* cesium tin chloride (CsSnCl₃) in I4/mcm, keeping the CsSnBr₃ lattice: PBEsol0 calculated lowest direct bandgap 2.393 eV [lab value: unstrained CsSnCl3 (cubic perovskite, Pm-3m): band gap 2.83 eV (powder, 300 K, UV-visible diffuse reflectance)]